Q: What does HSE give for substitutional H on the O site (HO) (next to 1 Au and 2 Mn) in triclinic MnAuO3 in P-1, no. 2 (1 in 18) (remark: not the ground state; doubtful: the result may have an error that comes from the set-up or the analysis)?
A: The average nearest-neighbor distance at the 3-coordinate dopant site is 2.074 Å.

Task: estimate the HSE result for substitutional Ge on the Si site (GeSi) (3-fold site) in monoclinic LaPtSi2 in C2/c, no. 15 (1 in 16) (remark: doubtful: it includes the strain energy of another functional's geometry).
Answer: ΔE_sub 0.00 eV

Experimentally, undoped PbS0.5Se0.5 (alloy, Fm-3m) has a band gap of 0.33 eV (300 K).
Q: What does HSE give for Cl substituting for S (site 2 of 3) in Pb2SSe in Pm (1 in 6)?
A: The calculated largest gap near EF is 0.675 eV and the calculated ε(lowest unoccupied) − ε(highest occupied) is 0.000 eV.

Task: estimate the MACE-MPA-0 (machine-learned potential) result for Fe2PtCo4Ni2 in C2/m.
Answer: transverse acoustic velocity vT in polycrystalline form 2.932 km s⁻¹ and Debye temperature from elastic constants 428.2 K

Task: estimate the PET-MAD-S 1.6 (machine-learned potential) result for monoclinic MgY2Cd4 in C2/m, no. 12.
Answer: bulk elastic modulus 56 GPa

Task: estimate the GGA-PBEsol result for K substituting for Ag in AgBS2 in R3c (1 in 6).
Answer: length of lattice vector c 7.359 Å, average nearest-neighbor distance at the 3-coordinate dopant site 3.101 Å and lattice volume change on a per-atom basis 5.753 %

Q: What does HISS give for tetragonal Ra2ZrO4(001) surface in I4/mmm, no. 139 (13.8 Å film)?
A: The calculated band gap Eg is 4.12 eV.

When bulk Sc3Rh (phase not stated) is measured, the band gap is 0 eV (a metal, no gap).
Task: estimate the GGA-PBEsol result for orthorhombic Sc3Rh(100) surface in Pnma, no. 62 (9.8 Å film).
Answer: calculated band gap Eg 0.00 eV

Q: What does LDA give for C15 TiCo2?
A: The N(E) within ~0.4 eV of EF is 1.345 states/eV per atom.

Q: What does GGA-PBEsol give for substitutional Fe on the Cu site (FeCu) in tetragonal UCu4Al8 in I4/mmm, no. 139 (1 in 8) (remark: doubtful)?
A: The ΔE_sub is -0.62 eV.

Task: estimate the r²SCAN result for Hf substituting for Ti in TiWRu3Co3 in P4mm (1 in 4).
Answer: N(E) within ~0.4 eV of EF 1.051 states/eV per atom

Task: estimate the r²SCAN result for substitutional Pt on the In site (PtIn) in 3R-AgInO2 (1 in 7).
Answer: ΔE_sub 3.83 eV

Task: estimate the revPBE0 result for a neutral Te vacancy (VTe) in tetragonal BeZnTe2 in P-4m2, no. 115 (32-atom cell).
Answer: calculated largest gap near EF 3.219 eV and calculated ε(lowest unoccupied) − ε(highest occupied) 3.219 eV

Q: What does r2SCAN+rVV10 give for a neutral Cl antisite on the Tc site (ClTc) in orthorhombic TcF2Cl2 in Cmmm, no. 65 (30-atom cell, from the pure elements)?
A: The E_form is 5.73 eV.

Task: estimate the r²SCAN result for the (010) surface of FeCo3Pt in P21/m (3.6 Å film).
Answer: calculated band gap Eg 0.00 eV

Q: What does r²SCAN give for neutral interstitial Li (Li(i)) in rhombohedral LiSnS2 in R-3m, no. 166 (28-atom cell, from the pure elements) (remark: doubtful: the cells may differ in a second way, such as a distortion that only some of them made, so their differences needn't come from the stated change)?
A: The E_form is -1.34 eV.

Q: What does r²SCAN give for a neutral Y antisite on the In site (YIn) in hexagonal Y6RhIn2 in P-62m, no. 189 (27-atom cell)?
A: The average outward displacement of the defect's nearest neighbors is 0.070 Å and the maximum displacement of a host atom from its unrelaxed position is 0.139 Å.

Q: What does GGA-PBEsol give for O substituting for N (site 5 of 6) in BaWN3 in P1 (1 in 18)?
A: The calculated ε(lowest unoccupied) − ε(highest occupied) is 0.086 eV.

Task: estimate the vdW-DF3-opt1 result for orthorhombic Zn2HgS3 in Cmc21, no. 36 (remark: doubtful: it includes the strain energy of another functional's geometry).
Answer: enthalpy of formation -0.68 eV per atom

Task: estimate the PET-OMAD-S (machine-learned potential) result for the (110) surface of HfTa3Si2 in Fmm2 (6.6 Å film).
Answer: specific surface energy 2.57 J/m2

Task: estimate the r2SCAN+rVV10 result for Hf substituting for Mo in TaWMo2Se8 in P-6m2 (1 in 6).
Answer: ΔE_sub -0.88 eV

Task: estimate the r²SCAN result for the (100) surface of CaCo2SiP in I4mm (7.6 Å film).
Answer: specific surface energy 1.74 J/m2

Q: What does r2SCAN+rVV10 give for substitutional Ge on the Al site (GeAl) (8-fold site) in tetragonal MnIr2Al3 in P4/mmm, no. 123 (1 in 12)?
A: The N(E) within ~0.4 eV of EF is 0.269 states/eV per atom, the DOS spin polarization near EF is -24.22 %, the total magnetization of the cell is 10.99 Bohr magnetons and the maximum atom-resolved spin moment is 3.038 Bohr magnetons.

Task: estimate the r2SCAN+SOC result for Zn substituting for Nb (site 3 of 3) in Nb5Si3 in Fmmm (1 in 20) (remark: doubtful: it includes the strain energy of another functional's geometry).
Answer: ΔE_sub 2.19 eV

Q: What does HSE give for rhombohedral Ti2Cr2CN3 in R-3m, no. 166?
A: The N(E) within ~0.2 eV of EF is 0.358 states/eV per atom, the DOS spin polarization near EF is 38.96 % and the maximum atom-resolved spin moment is 2.398 Bohr magnetons.

Task: estimate the r²SCAN result for orthorhombic In2Al2NAs3 in Pmm2, no. 25.
Answer: calculated band gap Eg 0.00 eV

Task: estimate the r²SCAN result for wolframite-type MgMoO4 in P2/c.
Answer: a-axis length 4.683 Å, lattice constant b 5.693 Å, length of lattice vector c 4.888 Å, mass density 4.696 g/cm^3, mean NN distance 1.858 Å and mean interatomic distance between magnesium and its 6 nearest neighbouring atoms 2.091 Å

Q: What does vdW-DF give for rhombohedral Zr3NbC2N2(11-20) surface in R-3m, no. 166 (4.8 Å film) (remark: doubtful: it includes the strain energy of another functional's geometry)?
A: The specific surface energy is 3.03 J/m2.

Task: estimate the HSE12 result for CaAlSiH in P3m1.
Answer: calculated band gap Eg 1.08 eV

Q: What does HSE give for tetragonal Hf2RuPdBi2(010) surface in I-42d, no. 122 (9.0 Å film)?
A: The ionisation energy is 3.95 eV.

Q: What does HSE give for a (10-10) film of Nb2IrAl3 (about 9 Å thick (on the ordered crystal's own axes), with Co for the outermost Al)?
A: The N(E) within ~0.2 eV of EF is 0.306 states/eV per atom, the DOS spin polarization near EF is -6.70 % and the maximum atom-resolved spin moment is 2.236 Bohr magnetons.

Task: estimate the r²SCAN result for tetragonal Ba4Rh2AgAuN2 in I4/mmm, no. 139.
Answer: N(E) within ~0.4 eV of EF 0.387 states/eV per atom, Voigt–Reuss–Hill shear modulus 28.79 GPa, E_Hill 74.90 GPa, ΔE_mix vs. P4/mmm Ba2RhAgN and P4/mmm Ba2RhAuN -0.013 meV atom⁻¹, Poisson's ratio (Hill) 0.301 and vL (polycrystal) 3.751 km s⁻¹